Calculated properties

| formula | space group | case | observed | theory | remark | result |
|---|---|---|---|---|---|---|
| SrSO3 (strontium sulphite) | P2_1/m | neutral interstitial Li atom, supercell of 30 atoms | - | r2SCAN meta-GGA | - | calculated widest gap in the density of states around EF 4.495 eV; calculated energy gap between occupied and unoccupied states 0.000 eV |
| ZrSiO4 | Imm2 | under -1.5% of biaxial strain in the (110) plane (on the ordered crystal's own axes) | unstrained ZrSiO4 (amorphous): band gap = 6.0 eV | DFT (PBEsol) | - | calculated widest gap in the density of states around EF 5.002 eV; calculated energy gap between occupied and unoccupied states 5.002 eV |
| Mg4S3Te | Pm | Bi substituting for Te (site 2 of 2), 1 in 4 | - | DFT (PBE) | doubtful | calculated widest gap in the density of states around EF 0.881 eV |
| Al3PAs2 | P3m1 | +1.2% in-plane biaxial strain, (0001)-oriented (pseudocubic {111}) | - | PBE0 | - | calculated widest gap in the density of states around EF 2.811 eV; calculated energy gap between occupied and unoccupied states 2.811 eV |
| ZrSnSe4 | P-3m1 | - | - | PBE0 | - | calculated widest gap in the density of states around EF 1.722 eV; calculated energy gap between occupied and unoccupied states 1.722 eV |
| CsCu2I3 | Cmcm | - | - | HSE06 hybrid DFT | - | calculated widest gap in the density of states around EF 3.193 eV; calculated energy gap between occupied and unoccupied states 3.193 eV |
| GaAlB3N5 | R3m | Sn substituting for Al, 1 in 4 | - | DFT-LDA | - | calculated widest gap in the density of states around EF 1.794 eV; calculated energy gap between occupied and unoccupied states 0.000 eV |
| β-AlGaO3 | C2/m | Zn-on-Al substitution, x_Zn = 25% | AlGaO3 (alloy, R-3c): band gap = 6.45 eV (film, XPS energy-loss onset) | HSEsol | - | calculated widest gap in the density of states around EF 3.801 eV; net spin magnetization integrated over the cell 1 Bohr magnetons; maximum site-projected spin moment 0.277 Bohr magnetons |
| Cs2MnTe2 | C2/c | - | - | r2SCAN0 | - | calculated widest gap in the density of states around EF 4.003 eV; calculated energy gap between occupied and unoccupied states 4.003 eV; maximum site-projected spin moment 4.503 Bohr magnetons |
| WMoO6 | P4mm | neutral vacant W site, supercell of 32 atoms | - | DFT (PBE) | doubtful | calculated widest gap in the density of states around EF 1.727 eV |
| Ge4SSeTe2 | Pm | neutral Te-on-Se antisite defect, supercell of 32 atoms | - | r2SCAN+rVV10 | - | calculated widest gap in the density of states around EF 0.751 eV; calculated energy gap between occupied and unoccupied states 0.751 eV |
| MgSnN2 (magnesium tin nitride) | R3m | neutral vacant N site (next to 1 Mg and 3 Sn), supercell of 28 atoms | undoped MgSnN2 (alloy, Fm-3m): band gap = 2.3 eV | DFT (PBE) | - | calculated widest gap in the density of states around EF 0.472 eV; calculated energy gap between occupied and unoccupied states 0.000 eV |